{"compound": "MoRuSe2Te2", "space_group": "P2/m", "method": "rVV10", "remark": "doubtful: it includes the strain energy of another functional's geometry", "formation enthalpy [eV/atom]": -0.14}
{"compound": "sulvanite Cu3TaS4", "system": "keeping the Cu3TaSe4 lattice", "method": "GGA-PBEsol", "lowest Γ-point phonon frequency excluding acoustic modes (imaginary reported as negative) [1/cm]": 81.82}
{"compound": "WMo", "space_group": "Cmmm", "method": "MACE-MPA-0 (machine-learned potential)", "remark": "without LO-TO splitting", "ω_max(Γ) [1/cm]": 229}
{"compound": "corundum-type Ga2O3", "system": "-0.5% (0001) biaxial strain", "method": "HSE06@PBE", "computed smallest direct gap [eV]": 4.222, "experimental value": "unstrained Ga2O3 (α (corundum), R-3c): smallest direct gap = 5.3 eV"}
{"compound": "4H-SiC", "system": "+2.4% (0001) biaxial strain", "method": "GW (G0W0@PBEsol)", "computed smallest direct gap [eV]": 4.171, "experimental value": "unstrained SiC (cubic, F-43m): smallest direct gap = 6.0 eV (300 K)"}
{"compound": "YScGaN3", "space_group": "P3m1, #156", "system": "keeping the YScInN3 lattice", "method": "HSE", "computed smallest direct gap [eV]": 2.995}
{"compound": "Co2NiSi6", "space_group": "P-3m1", "system": "+2.4% biaxial strain in the (11-20) plane, other dimensions held", "method": "GGA-PBE", "nearest-neighbor distance averaged over all atoms [angstrom]": 2.341, "shortest Si–neighbor distance in the first coordination shell [angstrom]": 2.329, "maximum first-shell Si–neighbour separation r_max [angstrom]": 2.768}
{"compound": "Ti4Nb4C5", "space_group": "Cm", "method": "GGA-PBE", "volume [A^3/atom]": 12.9}
{"compound": "CuTlO2", "space_group": "R-3m", "method": "PW91", "electronic DOS in a window of about ±0.2 eV centered on the Fermi energy [states/eV per atom]": 0.517, "average electron speed at the Fermi level [10⁵ m/s]": 2.317}
{"compound": "PtS2", "space_group": "P-3m1, #164", "system": "+1% (0001) biaxial strain", "method": "GFN1-xTB (tight binding)", "computed E_g [eV]": 0.00, "experimental value": "unstrained PtS2 (P-3m1): band gap = 0.7 eV (powder, quoted from Hulliger)"}
{"compound": "SnPb5Si2", "space_group": "Cm, #8", "method": "GGA-PBE", "electronic DOS in a window of about ±0.2 eV centered on the Fermi energy [states/eV per atom]": 0.252}
{"compound": "HfNb2N3", "space_group": "P-3m1, #164", "system": "keeping the HfZr2N3 lattice", "method": "GGA-PBEsol", "electronic DOS in a window of about ±0.2 eV centered on the Fermi energy [states/eV per atom]": 0.476}
{"compound": "Co2GeSi", "space_group": "P21", "method": "GGA-PBEsol", "shortest Si–neighbor distance in the first coordination shell [angstrom]": 2.304, "maximum first-shell Si–neighbour separation r_max [angstrom]": 2.805}
{"compound": "Al3GaAs4", "space_group": "P-43m", "method": "GGA-PBE", "unit-cell parameter a [angstrom]": 5.743, "ρ_calc [g/cm^3]": 3.947, "nearest-neighbor distance averaged over all atoms [angstrom]": 2.485, "shortest Ga–neighbor distance in the first coordination shell [angstrom]": 2.500, "maximum first-shell Ga–neighbour separation r_max [angstrom]": 2.500}
{"compound": "InAl2P3", "space_group": "P3m1, #156", "method": "HSE", "computed E_g [eV]": 2.00}
{"compound": "AgCu6In5", "space_group": "P3m1, #156", "system": "at a pressure of 8 GPa", "method": "r²SCAN", "unit-cell parameter a [angstrom]": 2.969, "lattice constant c [angstrom]": 25.52, "ρ_calc [g/cm^3]": 9.061, "nearest-neighbor distance averaged over all atoms [angstrom]": 2.576, "shortest Ag–neighbor distance in the first coordination shell [angstrom]": 2.626, "maximum first-shell Ag–neighbour separation r_max [angstrom]": 2.969}